DFT results

Within r2SCAN+rVV10, the Sr-Ca-La-Ir compound SrCa2LaIr (space group P4/mmm, #123) is found to have an average DOS within approximately ±0.2 eV of the Fermi level of 0.696 states/eV per atom.
Within HSE03, the Zr-Ag-In compound Zr2AgIn (space group Cmmm, #65) is found to have an average DOS within approximately ±0.4 eV of the Fermi level of 0.696 states/eV per atom.
Within N12, TaNbBi2 (space group Pmm2) (+2% biaxial strain in the (010) plane) is found to have a minimum optical phonon frequency ω_min at the Γ point (imaginary modes negative) of 40.95 1/cm.
Within LDA, GaB2As3 (space group I-4m2, #119) is found to have a computed band gap of 0.43 eV.
L12 Co3Ti (biaxially strained by +2.4% in the (110) plane, cell otherwise fixed) was studied in LDA, where its total magnetic moment per atom equals 0.65 μ_B/atom.
Within GAM, SnSe2 (tin selenide) (space group I-42d, #122) is found to have a computed lowest direct band-gap energy E_dir of 1.319 eV. When SnSe2 (P-3m1) is measured, the smallest direct gap is 1.62 eV (optical measurement).
Within MS2, the In-Sn-Bi compound InSnBi (space group F-43m, #216) is found to have an average DOS within approximately ±0.2 eV of the Fermi level of 0.409 states/eV per atom and a mean magnitude of the group velocity on the Fermi surface of 7.338 10⁵ m/s.
Within CHGNet 0.3.0 (machine-learned potential), Ga4PSb3 (space group Cm, #8) (-0.8% equibiaxial strain in (001)) (remark: without LO-TO splitting) is found to have an ω_max(Γ) of 253 1/cm.
Within PBEsol, YRhIn2 (space group Cmcm) (+1.6% biaxial strain in the (100) plane, other dimensions held) is found to have a computed band gap of 0.00 eV.
rock-salt CaO (space group Fm-3m) was studied in B3LYP, where its computed band gap equals 5.65 eV. When it is measured, the band gap is 7.09 eV (rock-salt).
Within PBEsol, In3BAsSb3 (space group Pm, #6) is found to have a ΔEf of 0.20 eV atom⁻¹.
Fe2CoSi (iron cobalt silicide) (space group I-4m2, #119) was studied in PBEsol, where its average volume per atom equals 10.6 Å³/atom.